formula; symmetry; system; theory; remark; result; expt.
2H-Si; -; (0001) in-plane biaxial strain of +3.6%, no out-of-plane cell relaxation; SevenNet-0 (machine-learned potential); without LO-TO splitting; highest zone-center phonon frequency 392 cm⁻¹; unstrained Si (4-layer polytype, P63/mmc): highest zone-centre phonon = 516 cm⁻¹ (powder, Raman at room temperature)
WS2; P63/mmc; biaxial ε∥ = -1.2%, (0001) plane; r2SCAN meta-GGA; -; calculated smallest direct gap 2.095 eV; WS2 (P63/mmc): smallest direct gap = 1.97 eV (roughly, as the A exciton's energy, at an unstated temperature, by spectroscopic ellipsometry, on exfoliated multilayer flakes)
ordered Sn0.5625Si0.4375; Pm; -; DFT (PBEsol); -; calculated band gap 0.00 eV; -
YHg; Pm-3m; biaxial ε∥ = -1%, (001) plane; PET-OMat-S (machine-learned potential); without LO-TO splitting; highest zone-center phonon frequency 92 cm⁻¹; -
LaAl4; I4/mmm; on the lattice of SrAl4; RPBE; -; density of states within about 0.2 eV of the Fermi level 0.527 states/eV per atom; -
TaNb2N3; R32; -; DFT (PBEsol); -; formation energy -1.36 eV per atom; -
Li2BaTa2O7; I4/mmm; +1.5% [110] uniaxial strain; DFT (PBEsol); -; mean electron effective mass 0.42 electron masses; -
AgCuIn; Imm2; at 3 GPa; SevenNet-l3i5 (machine-learned potential); -; volume 16.9 Å³ per atom; -
YScAlN3; P3m1; biaxial ε∥ = +0.5%, (0001) plane; DFT (PBEsol); -; strain normal to the (0001) plane -0.229 %; -
MgHgZnS3; P3m1; biaxial ε∥ = -0.8%, (0001) plane; PW91; -; calculated band gap 0.92 eV; -
Nb6AsP5; C2; +1% [100] uniaxial strain; DFT (PBE); -; volume 16.3 Å³ per atom; -
ordered NaCl0.5I0.5; R-3m; constrained to the Ag2ClI lattice; r2SCAN+D4; -; calculated band gap 4.38 eV; -